Crystal; Space group; Functional; V/N [Å³ per atom]; lab value
MgAl2GeN4; Pmn21; hybrid DFT (HSE06); 11.0; -
Ba3Fe2Ge4O14; C2; r2SCAN+U; 14.5; -
ScSbTe3; R3m; HSE06+D3; 28.9; -
Li3Sc5Te8; R-3m; r2SCAN+rVV10; 25.4; -
BiSc3Te2; R-3m; r2SCAN+D4; 25.9; -
BiCuTe2; Pnma; DFT (r2SCAN); 30.4; -
Sc4Rh7Ge6; Im-3m; DFT (r2SCAN); 15.8; -
LaCuOTe; P4/nmm; DFT (r2SCAN); 20.4; -
CuFe2Ti3(PO4)6; P1; r2SCAN+U; 12.2; -
La2Pd2Al; Immm; DFT (r2SCAN); 23.3; -
Au2ThF8; P-1; r2SCAN+rVV10; 14.8; -
Ca5Si2Sb; I4/mcm; DFT (PBEsol); 26.9; -
Y2Co3Al9; Cmcm; DFT (r2SCAN); 15.5; volume = 15.83 Å³/atom (diffraction)
Mg7Au2In; I4/mmm; r2SCAN+rVV10; 21.5; -
Ga2MoO6; P42/mnm; r2SCAN+rVV10; 10.2; -
RePd3; P-6m2; r2SCAN+rVV10; 14.6; -
orthorhombic SiP; -; r2SCAN+rVV10; 20.8; volume = 20.64 Å³/atom (293 K, diffraction)
TaNb2O6; P42/mnm; hybrid DFT (HSE06); 11.8; -
C40 TiSi2; P6222; DFT (r2SCAN); 14.0; TiSi2 (Fddd): volume = 14.14 Å³/atom (diffraction)
δ-Y2S3; -; DFT (r2SCAN); 23.9; volume = 23.57 Å³/atom (293 K, diffraction)
PrMo2Si2C; P4/mmm; DFT (r2SCAN); 16.2; volume = 16.01 Å³/atom (295 K, diffraction)
MgBe2Te3; Imm2; DFT (PBEsol); 25.4; -
Cs2MnFe(CN)6; Fm-3m; DFT (r2SCAN); 18.0; -
BaPd2In3; P6/mmm; DFT (r2SCAN); 23.9; -
Nb2Co3Ga; P63/mmc; DFT (r2SCAN); 13.7; -
BaMgO2; P3121; r2SCAN0; 16.7; -
Y2Zr2N3; C2/m; DFT (r2SCAN); 15.5; -
wurtzite CdO; -; DFT (r2SCAN); 16.2; CdO (Fm-3m): volume = 12.94 Å³/atom (diffraction)
Cs2K2Cd3O5; P-1; hybrid DFT (HSE06); 20.6; -
Mg2Cd2Te3Se; C2; r2SCAN+rVV10; 32.1; -
BaAu10Pb; Pmmm; DFT (r2SCAN); 21.6; -
HfTi3N4; Pm-3m; DFT (r2SCAN); 10.1; -